Formula & Space group & expt. & Theory & Remark & Result \\
\hline
CeMnCl6 & P42nm & - & r2SCAN+U & - & maximum atomic magnetic moment μ_max 4.47 Bohr magnetons; magnetisation μ0M 0.26 T; energy of the lowest non-ferromagnetic order relative to the ferromagnetic state 1 meV per magnetic atom \\
TaCrC & #166 & - & DFT-r2SCAN & - & maximum atomic magnetic moment μ_max 2.10 Bohr magnetons; magnetisation μ0M 0.00 T; Fermi-level spin polarization magnitude 0.00 %; energy of the lowest non-ferromagnetic order relative to the ferromagnetic state -185 meV per magnetic atom \\
Ti3MoN5 & #11 & - & DFT-r2SCAN & - & maximum atomic magnetic moment μ_max 0.38 Bohr magnetons; magnetisation μ0M 0.00 T; Fermi-level spin polarization magnitude 0.00 %; energy of the lowest non-ferromagnetic order relative to the ferromagnetic state -136 meV per magnetic atom \\
Ba2Ru3O8 & #12 & - & DFT-r2SCAN & - & maximum atomic magnetic moment μ_max 1.01 Bohr magnetons; magnetisation μ0M 0.00 T \\
Li3Sc5Ga3H5 & #44 & - & DFT-r2SCAN & - & maximum atomic magnetic moment μ_max 0.08 Bohr magnetons; magnetisation μ0M 0.00 T; Fermi-level spin polarization magnitude 8 %; energy of the lowest non-ferromagnetic order relative to the ferromagnetic state 9 meV per magnetic atom \\
MnFe4 & #69 & - & DFT-r2SCAN & - & maximum atomic magnetic moment μ_max 3.25 Bohr magnetons; magnetisation μ0M 0.00 T; Fermi-level spin polarization magnitude 0.00 %; energy of the lowest non-ferromagnetic order relative to the ferromagnetic state -9 meV per magnetic atom \\
V2RuAg & P4/nmm & - & DFT-r2SCAN & - & maximum atomic magnetic moment μ_max 1.59 Bohr magnetons; magnetisation μ0M 0.00 T; Fermi-level spin polarization magnitude 0.00 %; energy of the lowest non-ferromagnetic order relative to the ferromagnetic state -6 meV per magnetic atom \\
Mn2IrO6 & #113 & - & r2SCAN+U & - & maximum atomic magnetic moment μ_max 2.61 Bohr magnetons; magnetisation μ0M 0.00 T; Fermi-level spin polarization magnitude 0.00 %; energy of the lowest non-ferromagnetic order relative to the ferromagnetic state -6 meV per magnetic atom \\
Ca2CrTiO6 & #14 & - & r2SCAN+U & the magnetic order is undecided & maximum atomic magnetic moment μ_max 1.70 Bohr magnetons; magnetisation μ0M 0.22 T; energy of the lowest non-ferromagnetic order relative to the ferromagnetic state 0.0 meV per magnetic atom \\
NpPd2Sb & #62 & - & r2SCAN+rVV10 & the magnetic order is undecided & maximum atomic magnetic moment μ_max 3.62 Bohr magnetons; magnetisation μ0M 0.58 T; Fermi-level spin polarization magnitude 23 %; energy of the lowest non-ferromagnetic order relative to the ferromagnetic state 2 meV per magnetic atom \\
CoTa2O7 & #1 & - & r2SCAN+U+rVV10 & the magnetic order is undecided & maximum atomic magnetic moment μ_max 2.89 Bohr magnetons; magnetisation μ0M 0.00 T \\
La2Co3 & Cmce & ordered moment 0.35 μB (powder, for Co, neutron diffraction) & DFT-r2SCAN & - & maximum atomic magnetic moment μ_max 1.64 Bohr magnetons; magnetisation μ0M 0.00 T; Fermi-level spin polarization magnitude 0.00 %; energy of the lowest non-ferromagnetic order relative to the ferromagnetic state -34 meV per magnetic atom \\
CaMn2As2 & I4/mmm & - & DFT-r2SCAN & - & maximum atomic magnetic moment μ_max 3.81 Bohr magnetons; magnetisation μ0M 0.00 T; energy of the lowest non-ferromagnetic order relative to the ferromagnetic state -393 meV per magnetic atom \\
BaY3Si2 & #11 & - & DFT-r2SCAN & - & maximum atomic magnetic moment μ_max 0.35 Bohr magnetons; magnetisation μ0M 0.20 T; Fermi-level spin polarization magnitude 82 %; energy of the lowest non-ferromagnetic order relative to the ferromagnetic state 22 meV per magnetic atom \\
Y4CoPd11 & I4/mmm & - & DFT-r2SCAN & the magnetic order is undecided & maximum atomic magnetic moment μ_max 1.93 Bohr magnetons; magnetisation μ0M 0.09 T; Fermi-level spin polarization magnitude 11 %; energy of the lowest non-ferromagnetic order relative to the ferromagnetic state 2 meV per magnetic atom \\
TaV2Be16C10 & P4/mmm & - & DFT-r2SCAN & - & maximum atomic magnetic moment μ_max 1.25 Bohr magnetons; magnetisation μ0M 0.00 T; Fermi-level spin polarization magnitude 0.00 %; energy of the lowest non-ferromagnetic order relative to the ferromagnetic state -156.4 meV per magnetic atom \\
BaGdTe2 & P63/mmc & - & DFT-r2SCAN & the magnetic order is undecided & maximum atomic magnetic moment μ_max 7.35 Bohr magnetons; magnetisation μ0M 0.00 T; Fermi-level spin polarization magnitude 0.00 %; energy of the lowest non-ferromagnetic order relative to the ferromagnetic state -2 meV per magnetic atom \\
nickel ferrite & #24 & NiFe2O4 (inverse spinel, Fd-3m): ordered moment 4.73 μB (for Fe, octahedral B site, neutron diffraction); NiFe2O4 (spinel, Fd-3m): saturation magnetisation 0.339 T (298 K) & r2SCAN+U & - & maximum atomic magnetic moment μ_max 3.96 Bohr magnetons; magnetisation μ0M 0.00 T; energy of the lowest non-ferromagnetic order relative to the ferromagnetic state -192.9 meV per magnetic atom \\
Co3B2 & Pnma & - & DFT-r2SCAN & the magnetic order is undecided & maximum atomic magnetic moment μ_max 1.47 Bohr magnetons; magnetisation μ0M 0.00 T; Fermi-level spin polarization magnitude 0.00 %; energy of the lowest non-ferromagnetic order relative to the ferromagnetic state -5 meV per magnetic atom \\
BaSrCrRuO6 & #186 & - & DFT-r2SCAN & - & maximum atomic magnetic moment μ_max 1.81 Bohr magnetons; magnetisation μ0M 0.37 T \\
CuAuCrO5 & C2/m & - & r2SCAN+U & - & maximum atomic magnetic moment μ_max 0.63 Bohr magnetons; magnetisation μ0M 0.00 T; energy of the lowest non-ferromagnetic order relative to the ferromagnetic state -52 meV per magnetic atom \\
MoCrP2 & P-6m2 & - & DFT-r2SCAN & - & maximum atomic magnetic moment μ_max 2.29 Bohr magnetons; magnetisation μ0M 0.00 T; Fermi-level spin polarization magnitude 0.00 %; energy of the lowest non-ferromagnetic order relative to the ferromagnetic state -31 meV per magnetic atom \\
AlMo2N5 & #2 & - & DFT-r2SCAN & - & maximum atomic magnetic moment μ_max 1.25 Bohr magnetons; magnetisation μ0M 0.00 T; energy of the lowest non-ferromagnetic order relative to the ferromagnetic state -207 meV per magnetic atom \\
Cr2Ru2O11 & #166 & - & r2SCAN+U+rVV10 & - & maximum atomic magnetic moment μ_max 0.87 Bohr magnetons; magnetisation μ0M 0.00 T; energy of the lowest non-ferromagnetic order relative to the ferromagnetic state -115.7 meV per magnetic atom \\
Mn3Rh4Ge & #229 & - & r2SCAN+rVV10 & - & maximum atomic magnetic moment μ_max 3.81 Bohr magnetons; magnetisation μ0M 1.41 T; Fermi-level spin polarization magnitude 54 %; energy of the lowest non-ferromagnetic order relative to the ferromagnetic state 44 meV per magnetic atom \\
KCu2Cl4F & #2 & - & DFT-r2SCAN & the magnetic order is undecided & maximum atomic magnetic moment μ_max 0.86 Bohr magnetons; magnetisation μ0M 0.00 T; Fermi-level spin polarization magnitude 0.00 %; energy of the lowest non-ferromagnetic order relative to the ferromagnetic state -3 meV per magnetic atom \\
Fe3Rh4 & #148 & - & DFT-r2SCAN & - & maximum atomic magnetic moment μ_max 3.44 Bohr magnetons; magnetisation μ0M 1.73 T; Fermi-level spin polarization magnitude 51 %; energy of the lowest non-ferromagnetic order relative to the ferromagnetic state 127 meV per magnetic atom \\
Mn3VTe4 & #194 & - & r2SCAN+rVV10 & - & maximum atomic magnetic moment μ_max 4.36 Bohr magnetons; magnetisation μ0M 0.00 T; energy of the lowest non-ferromagnetic order relative to the ferromagnetic state -140 meV per magnetic atom \\
V3In2Sn5 & P-1 & - & DFT-r2SCAN & - & maximum atomic magnetic moment μ_max 2.17 Bohr magnetons; magnetisation μ0M 0.00 T; Fermi-level spin polarization magnitude 0.00 % \\
CoZn & #187 & - & DFT-r2SCAN & - & maximum atomic magnetic moment μ_max 1.90 Bohr magnetons; magnetisation μ0M 0.86 T; Fermi-level spin polarization magnitude 56 %; energy of the lowest non-ferromagnetic order relative to the ferromagnetic state 12.7 meV per magnetic atom \\
CuOsO3 & #98 & - & r2SCAN+U & - & maximum atomic magnetic moment μ_max 0.87 Bohr magnetons; magnetisation μ0M 0.00 T; Fermi-level spin polarization magnitude 0.00 %; energy of the lowest non-ferromagnetic order relative to the ferromagnetic state -267 meV per magnetic atom \\
Ni2AlO4 & #227 & - & DFT-r2SCAN & the magnetic order is undecided & maximum atomic magnetic moment μ_max 1.34 Bohr magnetons; magnetisation μ0M 0.53 T; Fermi-level spin polarization magnitude 100 %; energy of the lowest non-ferromagnetic order relative to the ferromagnetic state 3 meV per magnetic atom \\